Simulation summary

DFT (PBEsol) gives Ba2MnFeO6 (space group P4/mmm, #123) ((001) in-plane biaxial strain of +3%) a cell parameter a of 4.003 angstrom, a c-axis length of 7.606 angstrom, a calculated density of 6.558 g/cm3, a mean NN distance of 2.108 angstrom, a shortest bond length from Ba to its first coordination sphere of 2.760 angstrom and a longest Ba bond length in the first coordination shell of 2.831 angstrom.

PBE+U predicts that Eu2Nd3Bi3 (space group P6_3/mcm, #193) has a cell parameter a of 9.582 angstrom and a c-axis length of 6.776 angstrom.

DFT (PBEsol) gives InGaAl2Sb4 (space group Pmm2) (at 4 GPa) a cell parameter a of 4.317 angstrom, a b of 8.654 angstrom, a c-axis length of 6.072 angstrom, a calculated density of 5.311 g/cm3, a mean NN distance of 2.617 angstrom and a shortest bond length from Sb to its first coordination sphere of 2.586 angstrom.

DFT (PBEsol) predicts that ordered In0.5Ga0.5N (space group P-4m2, #115) ((001) in-plane biaxial strain of -0.5%) has a cell parameter a of 3.320 angstrom, a c-axis length of 4.810 angstrom, a calculated density of 6.656 g/cm3, a mean NN distance of 2.011 angstrom, a shortest bond length from N to its first coordination sphere of 1.970 angstrom and a longest N bond length in the first coordination shell of 2.137 angstrom.

DFT (PBEsol) gives InGaAlSb3 (space group Imm2) a cell parameter a of 4.424 angstrom, a b of 4.431 angstrom, a c-axis length of 18.83 angstrom, a calculated density of 5.189 g/cm3 and a mean NN distance of 2.692 angstrom.

DFT (PBEsol) predicts that Te2Se7 (space group P1, #1) has a cell parameter a of 6.670 angstrom, a b of 6.699 angstrom, a c-axis length of 6.749 angstrom, a calculated density of 5.818 g/cm3, a mean NN distance of 2.511 angstrom and a shortest bond length from Se to its first coordination sphere of 2.465 angstrom.

DFT (PBEsol) predicts that Ga5P2As3 (space group Imm2) (+2% uniaxial strain along [010]) has a cell parameter a of 3.940 angstrom, a b of 20.08 angstrom, a c-axis length of 5.514 angstrom, a calculated density of 4.836 g/cm3, a mean NN distance of 2.394 angstrom and a shortest bond length from Ga to its first coordination sphere of 2.372 angstrom.

DFT (PBEsol) predicts that LiSbS2 (space group Pmmm, #47) (at a pressure of 8 GPa) has a cell parameter a of 3.257 angstrom, a b of 3.434 angstrom, a c-axis length of 6.837 angstrom, a calculated density of 4.187 g/cm3, a mean NN distance of 2.333 angstrom and a shortest bond length from Li to its first coordination sphere of 2.274 angstrom.

Experiment gives unstrained V4Zn5 (I4/mmm) a = 8.91, c = 3.224 Å (diffraction). DFT (PBEsol) predicts that V4Zn5 (space group I4/mmm, #139) ((001) in-plane biaxial strain of -0.8%) has a cell parameter a of 8.662 angstrom, a c-axis length of 3.198 angstrom, a calculated density of 7.346 g/cm3, a mean NN distance of 2.538 angstrom, a shortest bond length from V to its first coordination sphere of 2.514 angstrom and a longest V bond length in the first coordination shell of 3.198 angstrom.

DFT (PBE) gives Sc3P2 (space group P4/m, #83) ((001) in-plane biaxial strain of -0.5%) a cell parameter a of 10.06 angstrom, a c-axis length of 3.775 angstrom, a calculated density of 3.423 g/cm3, a mean NN distance of 2.613 angstrom, a shortest bond length from Sc to its first coordination sphere of 2.554 angstrom and a longest Sc bond length in the first coordination shell of 3.047 angstrom.

PBE+U gives BaFeInF7 (space group C2/c, #15) a cell parameter a of 9.845 angstrom, a b of 9.858 angstrom, a c-axis length of 7.877 angstrom and an angle between the a and c axes of the conventional cell of 128.2 °.

DFT (PBEsol) predicts that ordered CdS0.2Te0.8 (space group R3m, #160) has a cell parameter a of 4.499 angstrom, a c-axis length of 55.14 angstrom, a calculated density of 5.694 g/cm3 and a mean NN distance of 2.723 angstrom.

Measurements on Ge3N4 (P31c) find a = 8.196, c = 5.93 Å (α) and a density of 5.25 g/cm³ (α). DFT (PBE) gives trigermanium tetranitride (space group P31c, #159) a cell parameter a of 8.297 angstrom, a c-axis length of 6.001 angstrom, a calculated density of 5.085 g/cm3 and a mean NN distance of 1.850 angstrom.

DFT (PBE) gives PbCdSSe (space group P63mc) (-1.5% uniaxial strain along [0001]) a cell parameter a of 4.198 angstrom, a c-axis length of 15.43 angstrom, a calculated density of 6.075 g/cm3, a mean NN distance of 2.689 angstrom, a shortest bond length from Cd to its first coordination sphere of 2.591 angstrom and a longest Cd bond length in the first coordination shell of 2.696 angstrom.

DFT (PBEsol) gives Y6InAlN8 (space group C2/m) a cell parameter a of 21.68 angstrom, a b of 3.383 angstrom, a c-axis length of 5.842 angstrom, a calculated density of 6.126 g/cm3, a mean NN distance of 2.326 angstrom and an angle between the a and c axes of the conventional cell of 94.87 °.

In experiments on TiCo2Sn (AlCu2Mn type, Fm-3m) at ambient pressure, the density is 8.49 g/cm³ (X-ray density). In experiments on TiCo2Sn (Fm-3m) at ambient pressure, a = 6.077 Å. DFT (PBE) gives Heusler TiCo2Sn (space group Fm-3m, #225) (at a pressure of 3 GPa) a cell parameter a of 6.052 angstrom, a calculated density of 8.523 g/cm3, a mean NN distance of 2.621 angstrom, a shortest bond length from Ti to its first coordination sphere of 2.621 angstrom, a longest Ti bond length in the first coordination shell of 2.621 angstrom and a relative volume change of -1.730 %.

DFT (PBEsol) gives FeCoB (space group Fmmm, #69) ((100) in-plane biaxial strain of -0.8%) a cell parameter a of 4.157 angstrom, a b of 6.884 angstrom, a c-axis length of 7.078 angstrom, a calculated density of 8.236 g/cm3, a mean NN distance of 2.103 angstrom and a shortest bond length from Co to its first coordination sphere of 2.098 angstrom.

DFT (PBE) gives WMoN2 (space group Pmm2) a cell parameter a of 2.872 angstrom, a b of 2.881 angstrom, a c-axis length of 4.980 angstrom, a calculated density of 12.41 g/cm3, a mean NN distance of 2.179 angstrom and a shortest bond length from W to its first coordination sphere of 2.162 angstrom.

Experimentally, unstrained K4CdP2 (R-3m) has a = 5.681 Å (single crystal, single-crystal X-ray diffraction). DFT-LDA gives K4CdP2 (space group R-3m) (+2% uniaxial strain along [0001]) a cell parameter a of 5.490 angstrom, a c-axis length of 27.01 angstrom, a calculated density of 2.337 g/cm3, a mean NN distance of 2.871 angstrom, a shortest bond length from P to its first coordination sphere of 2.382 angstrom and a longest P bond length in the first coordination shell of 2.382 angstrom.

DFT (PBE) predicts that Sr2NbInO6 (space group Fm-3m, #225) (at a pressure of 1.5 GPa) has a cell parameter a of 8.222 angstrom, a calculated density of 5.723 g/cm3, a mean NN distance of 2.179 angstrom, a shortest bond length from O to its first coordination sphere of 1.978 angstrom, a longest O bond length in the first coordination shell of 2.133 angstrom and a relative volume change of -1.001 %.

DFT (PBEsol) predicts that LiCu4PAs2 (space group P4/mmm, #123) (at a pressure of 4 GPa) has a cell parameter a of 3.670 angstrom, a c-axis length of 10.60 angstrom, a calculated density of 5.138 g/cm3, a mean NN distance of 2.327 angstrom, a longest As bond length in the first coordination shell of 2.397 angstrom and a relative volume change of -6.359 %.

DFT (r2SCAN) gives GeC3O8 (space group C2, #5) (under uniaxial strain of +2% in the [100] direction) a cell parameter a of 6.039 angstrom, a b of 5.879 angstrom, a c-axis length of 6.051 angstrom, a calculated density of 3.659 g/cm3, a mean NN distance of 1.404 angstrom and a shortest bond length from C to its first coordination sphere of 1.362 angstrom.

DFT (PBE) gives NaMn2InTe4 (space group I-42m) a cell parameter a of 6.607 angstrom, a c-axis length of 12.62 angstrom, a calculated density of 4.569 g/cm3 and a mean NN distance of 2.772 angstrom.

PBE+U predicts that Ni2Mn3O8 (space group Cmce, #64) has a cell parameter a of 5.809 angstrom, a b of 11.47 angstrom and a c-axis length of 8.396 angstrom.

DFT (PBE) gives InGaPAs (space group Cm) (-2.25% biaxial strain in the (001) plane) a cell parameter a of 13.39 angstrom, a b of 4.033 angstrom, a c-axis length of 7.285 angstrom, a calculated density of 4.963 g/cm3, a mean NN distance of 2.448 angstrom and a shortest bond length from As to its first coordination sphere of 2.447 angstrom.

DFT (PBE) predicts that Cr2WMoN4 (space group P3m1, #156) ((0001) in-plane biaxial strain of -3%) has a cell parameter a of 2.715 angstrom, a c-axis length of 11.06 angstrom, a calculated density of 10.34 g/cm3, a mean NN distance of 2.064 angstrom, a shortest bond length from W to its first coordination sphere of 2.104 angstrom and a longest W bond length in the first coordination shell of 2.108 angstrom.

DFT (PBE) gives Ga3As2Sb (space group Cm, #8) a cell parameter a of 21.73 angstrom, a b of 4.191 angstrom, a c-axis length of 7.251 angstrom, a calculated density of 5.127 g/cm3, a mean NN distance of 2.527 angstrom and an angle between the a and c axes of the conventional cell of 109.4 °.

DFT (PBE) gives SnGe3O8 (space group Pmmm) a cell parameter a of 2.997 angstrom, a b of 6.458 angstrom, a c-axis length of 6.508 angstrom, a calculated density of 6.124 g/cm3 and a mean NN distance of 1.928 angstrom.

DFT-LDA gives LaNdO3 (space group P3m1) (+1.6% biaxial strain in the (0001) plane) a cell parameter a of 3.866 angstrom, a c-axis length of 5.801 angstrom, a calculated density of 7.324 g/cm3, a mean NN distance of 2.353 angstrom, a shortest bond length from O to its first coordination sphere of 2.261 angstrom and a longest O bond length in the first coordination shell of 3.039 angstrom.

DFT (r2SCAN) gives TaW3Ag (space group Cm) (at 5 GPa) a cell parameter a of 13.27 angstrom, a b of 4.554 angstrom, a c-axis length of 2.700 angstrom, a calculated density of 17.24 g/cm3, a mean NN distance of 2.700 angstrom and a shortest bond length from Ag to its first coordination sphere of 2.700 angstrom.

PBE+D3(BJ) gives Bi5SbTe6 (space group P3m1, #156) ((0001) in-plane biaxial strain of -1.5%) a cell parameter a of 4.335 angstrom, a c-axis length of 24.16 angstrom, a calculated density of 8.162 g/cm3, a mean NN distance of 3.072 angstrom, a shortest bond length from Bi to its first coordination sphere of 3.044 angstrom and a longest Bi bond length in the first coordination shell of 3.238 angstrom.

DFT (PBEsol) predicts that HfVSe4 (space group Cmmm) (+3% uniaxial strain along [100]) has a cell parameter a of 8.907 angstrom, a b of 8.824 angstrom, a c-axis length of 3.501 angstrom, a calculated density of 6.581 g/cm3, a mean NN distance of 2.498 angstrom and a shortest bond length from Hf to its first coordination sphere of 2.568 angstrom.